{"formula": "rhombohedral CaLa₂TiO₆", "sg": "R-3, No. 148", "case": "in the unit cell of CaLa₂ZrO₆", "xc": "PBEsol", "theoretical minimum direct band gap [eV]": 3.143}
{"formula": "tetragonal CeCoGeH", "sg": "P4/nmm, No. 129", "case": "(110) biaxial strain, ε = -1.6%", "xc": "r2SCAN-L", "remark": "doubtful: the average over energy may be far from the value at the Fermi level itself, and can even change the other way", "N(E) within ~0.2 eV of E_F [states/eV per atom]": 1.085}
{"formula": "monoclinic C₂H₆Zn", "sg": "P2₁/c, No. 14", "xc": "rVV10", "average distance from the Zn site to its 2 nearest neighbors [Å]": 1.952}
{"formula": "monoclinic PdNb₂S₆", "sg": "C2/m, No. 12", "case": "-2% strain applied along the [010] axis", "xc": "r2SCAN+rVV10", "N(E) within ~0.2 eV of E_F [states/eV per atom]": 0.162}
{"formula": "orthorhombic MgVO₃", "sg": "Cmcm, No. 63", "xc": "PBEsol+SOC", "maximum spin magnetic moment on a single atom [μ_B]": 0.993, "maximum magnitude of the site-projected orbital moment [μ_B]": 0.024}
{"formula": "rhombohedral TaWCo₃Cu", "sg": "R3m, No. 160", "xc": "r2SCAN", "mean atomic volume [Å³ per atom]": 12.8}
{"formula": "K3Rb3H4Br2", "sg": "C2", "xc": "vdW-DF2", "mean atomic volume [Å³ per atom]": 31.1}
{"formula": "tetragonal Cu₂GaAsSe₄", "sg": "I-4, No. 82", "xc": "r2SCAN", "hole effective mass (harmonic mean over directions) [m_e]": 0.671, "optical transition energy (median) [eV]": 2.524}
{"formula": "orthorhombic V₃B₄", "sg": "Immm, No. 71", "case": "pressure: 6 GPa", "xc": "PBEsol", "mean atomic volume [Å³ per atom]": 8.2, "measured": "V3B4 (Immm) at ambient pressure: volume = 8.62 Å³/atom (295 K, diffraction)"}
{"formula": "orthorhombic La₂OsIrSi₄", "sg": "Amm2, No. 38", "xc": "OFR2", "enthalpy of formation [eV/atom]": -0.86}
{"formula": "trigonal WTiSi₂C₄", "sg": "P3m1, No. 156", "case": "P3m1 configuration, 10% heteroatomic pairs", "xc": "r2SCAN", "mean atomic volume [Å³ per atom]": 11.6}
{"formula": "tetragonal UCoP₂", "sg": "P4/nmm, No. 129", "case": "+2% strain applied along the [001] axis", "xc": "HSE06", "magnetic moment [μB/atom]": 0.74}
{"formula": "Cs2InBiBr6", "sg": "Fm-3m", "xc": "PBEsol", "conduction-band effective mass [m_e]": 0.08}
{"formula": "trigonal W₂VS₅Te", "sg": "P3m1, No. 156", "case": "in the unit cell of W₂ZrS₅Te", "xc": "rVV10", "N(E) within ~0.2 eV of E_F [states/eV per atom]": 0.270, "DOS spin polarization near E_F [%]": -60.10, "polycrystalline shear modulus in the Voigt-Reuss-Hill approximation [GPa]": 26.49, "E_VRH [GPa]": 63.54, "C11 [GPa]": 141.1, "C12 [GPa]": 29.95}
{"formula": "rhombohedral RaMoF₆", "sg": "R-3m, No. 166", "case": "(11-20) biaxial strain, ε = +2%", "xc": "r2SCAN", "magnetic moment [μB/atom]": 0.25}
{"formula": "orthorhombic AlNbO₄", "sg": "P2₁2₁2, No. 18", "case": "+1% biaxial strain parallel to (100), zero out-of-plane strain", "xc": "PBEsol", "avg. NN distance r_NN [Å]": 1.928, "d_min(Al–first shell) [Å]": 1.889, "longest Al–neighbour distance in the first coordination sphere [Å]": 2.006}